First-principles data

compound  space group  case  experiment  theory  cell volume per atom [Å³/atom]
B1 IRb  -  -  volume = 49.47 Å³/atom (diffraction)  PET-OMAD-S (machine-learned potential)  49
trigonal BaMg$_{2}$P$_{2}$ (barium magnesium phosphide)  P$\bar{3}$m1, trigonal  -  -  r2SCAN meta-GGA  25
tetragonal SnSi$_{3}$ (tin silicide)  P$\bar{4}$m2, tetragonal  (001)-plane biaxial strain: -3%  -  DFT (PBE)  23
trigonal ZrWMo$_{4}$N$_{6}$ (zirconium tungsten molybdenum nitride)  P3m1, trigonal  at a pressure of 8 GPa  -  MS2  10
orthorhombic Hf$_{2}$TiMoSi$_{4}$ (hafnium titanium molybdenum silicide)  Pmmm, orthorhombic  at a pressure of 6 GPa  -  DFT (PBE)  15
orthorhombic CdZnSnO$_{4}$ (cadmium zinc tin oxide)  Imma, orthorhombic  (010)-plane biaxial strain: +1.6%  -  DFT (PBE)  14
KZnCO3F  P-6m2  -  KZnCO3F (P-6c2): volume = 13.02 Å³/atom (293 K, diffraction)  r2SCAN meta-GGA  12
rhombohedral MgNiO$_{2}$ (magnesium nickel oxide)  R$\bar{3}$m, rhombohedral  -  -  DFT (PBE)  9